DFT results

formula & space group & case & expt. & method & remark & result \\
\hline
MgAuP & P3m1, no. 156 & (11$\bar{2}$0) face, 8.2 Å thick film & - & r²SCAN & - & E$_{vac}$ − E$_{CBM}$ 4.0 eV \\
ordered NaInAs$_{0.5}$P$_{0.5}$ & P$\bar{1}$, no. 2 & - & - & SevenNet-l3i5 (machine-learned potential) & - & volume 27 Å^3/atom \\
Au$_{2}$Ag & I4$_{1}$/amd, no. 141 & point defect V$_{\mathrm{Ag}}^{0}$, 24-atom simulation cell, Au-rich chemical potentials & - & N12 & doubtful: it includes the strain energy of another functional's geometry & ΔE$_{f}$ 0.9 eV \\
MoReS4 & C2/m & sheet, 1 layer & - & LDA & doubtful: it includes the strain energy of another functional's geometry & formation energy -0.8 eV atom⁻¹ \\
LiCuIn2S4 & I-4 & Ni substituting for Cu, 1 in 4 & - & r²SCAN & - & computed widest gap in the density of states around E$_{F}$ 0.458 eV; computed energy gap between occupied and unoccupied states 0.458 eV \\
Pb6SSe2Te3 & P1 & neutral F interstitial, 24-atom cell, from the pure elements & - & LDA & doubtful: it includes the strain energy of another functional's geometry & ΔE$_{f}$ -2.3 eV \\
NiAs-type titanium monoselenide & P6$_{3}$/mmc, no. 194 & point defect Na$_{\mathrm{Ti}}$, 1-in-18 replacement & - & r²SCAN & - & mean density of states in a window of roughly ±0.4 eV centred on E$_{F}$ 0.741 states/eV per atom \\
SrAg$_{2}$Zn & R3m, no. 160 & (11$\bar{2}$0) face, 9.1 Å thick film & - & HSE & - & mean density of states in a window of roughly ±0.2 eV centred on E$_{F}$ 0.354 states/eV per atom \\
RhTeBr & C2/m, no. 12 & - & - & PET-OMAD-S+D3(BJ) (machine-learned potential) & doubtful: it relaxed to a cell whose proportions differ from the given one's by over 8% & VRH shear modulus G 28.19 GPa; Young's modulus E in the Hill approximation 72.35 GPa; Hill-averaged Poisson ratio 0.283 \\
PtCu$_{2}$Al$_{2}$ & P3m1, no. 156 & (11$\bar{2}$0) face, 4.1 Å thick film & - & HSE & doubtful: it includes the strain energy of another functional's geometry & E$_{surf}$ 1.4 J m-2 \\
Sn5PbSiO8 & P1 & close pair & - & GGA-PBEsol & - & computed widest gap in the density of states around E$_{F}$ 1.448 eV; computed energy gap between occupied and unoccupied states 1.448 eV \\
In$_{2}$SiS$_{3}$ & P$\bar{1}$, no. 2 & nanosheet, layer count 1 & - & LDA & - & VBM depth below vacuum 5.1 eV \\
YIr$_{4}$Ga$_{6}$ & I$\bar{4}$2m, no. 121 & (001) face, 13.8 Å thick film & - & GGA-PBEsol & - & E$_{surf}$ 1.7 J m-2 \\
AgP$_{2}$BiSe$_{6}$ & R$\bar{3}$, no. 148 & nanosheet, 2 monolayers & bulk AgP2BiSe6 (R-3): band gap = 1.4 eV (powder, 295 K, diffuse reflectance) & rev-vdW-DF2 & - & computed band gap E$_{g}$ 1.3 eV \\
CdHg2Zn3S6 & P3m1 & B substituting for Zn (site 2 of 3), 1 in 9 & - & r²SCAN & - & lattice constant a 3.954 Å; c-axis lattice parameter 19.78 Å; avg. dopant–NN distance (4 neighbors) 2.007 Å; volume change per atom -1.296 % \\
Ba2H3I & P-3m1 & (11-20) surface, 6.7 Å film & - & WC & - & VBM depth below vacuum 3.8 eV \\
NbW$_{2}$MoCo$_{8}$ & P$\bar{4}$m2, no. 115 & point defect V$_{\mathrm{Co}}^{0}$ (site 1 of 2), 24 atoms per supercell, pure elements as reference & - & r2SCAN+rVV10 & doubtful: it includes the strain energy of another functional's geometry & ΔE$_{f}$ 2.0 eV \\
LaRuIn$_{5}$ & P4/mmm, no. 123 & point defect V$_{\mathrm{In}}^{0}$ (12-fold site), 28-atom supercell & - & HSE & - & mean density of states in a window of roughly ±0.4 eV centred on E$_{F}$ 0.451 states/eV per atom \\
In$_{2}$GeSTe$_{2}$ & I4mm, no. 107 & (110) face, 11.8 Å thick film & - & HISS & doubtful: it includes the strain energy of another functional's geometry & E$_{surf}$ 0.0 J m-2 \\
RbAgHgSe$_{2}$ & C2/m, no. 12 & (010) face, 4.4 Å thick film & - & HSE & - & VBM depth below vacuum 5.6 eV \\
PtCu$_{4}$Ga & P$\bar{3}$m1, no. 164 & (11$\bar{2}$0) face, 4.1 Å thick film & - & r²SCAN & - & electron work function 4.6 eV \\
CoPdNi & C2/m & (001) surface, 10.1 Å film & - & r²SCAN & - & mean nearest-neighbour distance 2.422 Å; slab thickness d between the centres of the outermost atoms 9.137 Å; shortest nearest-neighbor distance 2.272 Å \\
SrIn$_{5}$ & F$\bar{4}$3m, no. 216 & point defect Sr$_{\mathrm{In}}^{0}$ (6-fold site), 24-atom simulation cell, In-rich chemical potentials & - & OFR2 & doubtful: it includes the strain energy of another functional's geometry & ΔE$_{f}$ 0.7 eV \\
SrMgAgSn$_{2}$ & I$\bar{4}$m2, no. 119 & - & - & BEEF-vdW & - & mean density of states in a window of roughly ±0.2 eV centred on E$_{F}$ 0.229 states/eV per atom \\